vacancy-ordered double perovskite Cs2TeI6: theory against experiment

Lattice constant a
- calculated, LAK: 11.94 Å
- calculated, r2SCAN0: 11.86 Å
- calculated, HSE06: 11.98 Å
- calculated, LDA: 11.34 Å
- calculated, vdW-DF2: 12.14 Å
- calculated, GGA-PBE: 12.09 Å
- calculated, RPBE: 12.77 Å
- calculated, vdW-DF-cx: 11.62 Å
- calculated, PBE0: 11.97 Å
- calculated, r²SCAN: 11.9 Å
- calculated, r2SCAN+rVV10: 11.68 Å
- calculated, optB86b-vdW: 11.66 Å
- calculated, vdW-DF3-opt2: 11.62 Å
- calculated, GGA-PBEsol: 11.61 Å
- measured: 11.589 Å (10 K, time-of-flight neutron powder diffraction)
- measured: 11.72 Å (cubic)
- measured: 11.709 Å (300 K, time-of-flight neutron powder diffraction)

Density
- calculated, optB86b-vdW: 4.83 g/cm³
- calculated, r²SCAN: 4.555 g/cm³
- calculated, r2SCANh: 4.58 g/cm³
- calculated, GGA-PBE: 4.345 g/cm³
- calculated, GGA-PBEsol: 4.903 g/cm³
- calculated, r2SCAN+rVV10: 4.81 g/cm³
- calculated, HSEsol: 4.87 g/cm³
- calculated, HSE06: 4.46 g/cm³
- measured: 4.83 g/cm³ (K2PtCl6 type, calculated from X-ray cell, X-ray powder diffraction)

Band gap
- calculated, GGA-PBEsol: 1.15 eV
- calculated, optB88-vdW: 1.09 eV
- calculated, evGW0, on the r2SCAN+rVV10 structure: 2.38 eV
- calculated, LDA: 0.98 eV
- calculated, BEEF-vdW: 1.49 eV
- calculated, DD-r2SCANH: 2.57 eV
- calculated, GGA-PBE: 1.41 eV
- calculated, revPBE+D3: 1.28 eV
- calculated, B3LYP, on the r2SCAN+rVV10 structure: 2.16 eV
- calculated, HSE06, on the r2SCAN+rVV10 structure: 1.76 eV
- calculated, DD-RSH-CAM with spin-orbit coupling: 2.12 eV
- calculated, PBE0: 2.65 eV
- calculated, HSE06: 1.92 eV
- calculated, GLLB-SC, on the r2SCAN+rVV10 structure: 2.18 eV
- measured: 1.52 eV (optical gap, optical)
- measured: 1.5 eV (optical gap, powder, 300 K, UV-visible absorption onset)